Computed values

Formula; Space group; Case; Method; Remark; Result; lab value
MgCoRuTa; #216; constrained to the TaRuCoZn lattice; DFT (PBEsol); -; net magnetization 0.0 μB per atom; -
rock-salt ZnO; Fm-3m; +1.5% biaxial strain in the (110) plane; PET-OMAD-S (machine-learned potential); -; mean atomic volume 10 Å3/atom; unstrained ZnO (P63mc): volume = 11.80 Å³/atom (diffraction)
GaB4As4Sb; #44; constrained to the GaB4P4Sb lattice; DFT (LDA); -; DOS within ~0.2 eV of EF 0.030 states/eV per atom; -
Zn5S2SeTe2; R3m; +0.5% uniaxial strain along [1-100]; Stillinger-Weber (force field); -; "strain energy 0.226 meV/atom; stress along the uniaxial loading direction (positive for tension) 0.595 GPa"; -
AgCu3Cl4; #121; +0.8% biaxial strain parallel to (001); evGW@r2SCAN; -; computed minimum direct band gap 2.224 eV; -
AlTi4C2Se; #187; -; DFT (PBEsol); -; mean atomic volume 13 Å3/atom; -
Cd5La; #191; -; hybrid DFT (HSE06); without LO-TO splitting; highest optical phonon frequency at Γ 170 cm^-1; -
beta-NaFeO2-type magnesium silicon nitride; -; -; DFT (PBEsol); without LO-TO splitting; highest optical phonon frequency at Γ 946 cm^-1; highest zone-centre phonon = 1026 cm⁻¹ (wurtzite-derived orthorhombic, powder, Raman)
AlCuCo; #107; -; DFT (r2SCAN); -; "basal-plane ρλ 12.22 10⁻¹⁶ Ω m²; product of resistivity and electron mean free path along the c direction 10.58 10⁻¹⁶ Ω m²"; -
Ru3TiC; #221; constrained to the ZrRu3C lattice; MACE-MPA-0 (machine-learned potential); without LO-TO splitting; highest optical phonon frequency at Γ 405 cm^-1; -
BiTeF; #156; -; r2SCAN+D3(BJ); -; "theoretical density 7.920 g/cm3; mean nearest-neighbor separation 2.687 angstrom; lattice parameter a 4.202 angstrom; lattice constant c 4.876 angstrom; avg. NN distance at the Te site (3 neighbors) 3.003 angstrom"; -
Zn4BeS5; #119; +1.2% biaxial strain parallel to (001); DFT (r2SCAN); -; "lowest zone-centre optic mode frequency (negative when imaginary) 73.78 cm^-1; average high-frequency dielectric constant 5.334; direction-averaged n(0) 2.309; birefringence Δn (ne − no) -0.006"; -
Ga3InAs2Sb2; #38; under 8 GPa; DFT (r2SCAN); -; "lattice parameter a 4.107 angstrom; cell parameter along the b axis 8.182 angstrom; lattice constant c 11.63 angstrom; theoretical density 6.097 g/cm3; mean nearest-neighbor separation 2.463 angstrom; shortest bond length from Ga to its first coordination sphere 2.401 angstrom"; -
CuGaSeTe; I212121; +2.4% biaxial strain in the (100) plane; r2SCAN+rVV10+SOC; -; "strain energy 6.643 meV/atom; direction-averaged in-plane stress σip (positive for tension) 1.787 GPa"; -
AlMg3Ba2; #166; -; DFT (r2SCAN); -; formation energy from the elements -0.1 eV per atom; -
CsMg4PAs2; P4/mmm; -1% biaxial strain in the (100) plane; DFT (PBEsol); doubtful; "average high-frequency dielectric constant 7.521; direction-averaged n(0) 2.742"; -
Zn2CdSSe2; #8; -; DD-r2SCANH; -; computed minimum direct band gap 2.533 eV; -
InSc2YN4; #25; +2% biaxial strain parallel to (010); SevenNet-0 (machine-learned potential); -; mean atomic volume 13 Å3/atom; -
GaInSbAs; #9; -; PET-MAD-S 1.6 (machine-learned potential); -; formation energy from the elements -0.3 eV per atom; -
Ca4GeAs; #123; constrained to the Ca4SnAs lattice; DFT (r2SCAN); -; "DOS within ~0.2 eV of EF 0.442 states/eV per atom; intraband plasma frequency ωp (isotropic average) 2.604 eV; intraband plasma energy for polarisation parallel to the basal plane 2.519 eV; c-axis Drude plasma frequency 2.768 eV; orientationally averaged ρλ figure of merit 31.11 10⁻¹⁶ Ω m²; basal-plane ρλ 33.76 10⁻¹⁶ Ω m²"; -
LiCuPt2; #225; -; HSEsol; -; computed band-gap energy 0.0 eV; -
ordered Cd0.5Zn0.5S; #156; -; DFT (PBEsol); -; mean atomic volume 22 Å3/atom; -
HgCdSr4As4; #8; -; hybrid DFT (HSE06); without LO-TO splitting; highest optical phonon frequency at Γ 180 cm^-1; -
Pb4F4I3Br; #107; -; r2SCAN+rVV10; -; mean atomic volume 25 Å3/atom; -
CaRbH2F; #123; uniaxial [100] strain of +1.6%, laterally clamped; DFT (PBEsol); -; "strain energy 0.771 meV/atom; stress along the uniaxial loading direction (positive for tension) 0.854 GPa"; -
NaGaO2 (sodium gallate); #122; -; DFT (PBEsol); without LO-TO splitting; highest optical phonon frequency at Γ 712 cm^-1; -
NbTiHfGe; #99; -; MACE-MPA-0 (machine-learned potential); -; formation energy from the elements -0.4 eV per atom; -
Ga2PN; P4/mmm; -2.4% biaxial strain in the (001) plane; hybrid DFT (HSE06); -; lowest zone-centre optic mode frequency (negative when imaginary) -276.3 cm^-1; -
AgHfY; #11; -; hybrid DFT (HSE06); -; computed band-gap energy 0.0 eV; -
Al2CuAgSe4; #82; -; DFT (PBEsol); -; Debye temperature from elastic constants 256.6 K; -
Ta3NbRh4In2; Amm2; -; DFT (LDA); doubtful: it includes the strain energy of another functional's geometry; formation energy from the elements -0.4 eV per atom; -
MgHgS2; Pmn21; -; r2SCAN-L; -; mean atomic volume 22 Å3/atom; -